Simulation summary

NaCl was studied in DFT-PBE, where its formation enthalpy equals -1.83 eV per atom. Measurements on it find a formation enthalpy of -411 kJ/mol (298 K, thermochemical table).
zinc-blende InAs in F-43m (+0.75% biaxial strain in the (110) plane) was studied in GFN1-xTB (tight binding) (remark: without LO-TO splitting), where its highest phonon wavenumber at q = 0 (without LO–TO splitting) equals 226 cm^-1. When unstrained InAs (F-43m) is measured, the highest zone-centre phonon is 217 cm⁻¹ (at room temperature, by Raman scattering).
Within DFT-PBE, Sr$_{2}$TiPbO$_{6}$ in Amm2 is found to have a lowest zone-centre optic mode frequency (negative when imaginary) of 53.74 cm^-1, an average electronic part of the relative permittivity of 5.446 and a mean long-wavelength refractive index of 2.334.
Within PET-OMAD-S (machine-learned potential), Be$_{3}$ZnSe$_{4}$ in P3m1 is found to have a volume of 18.3 Å3/atom.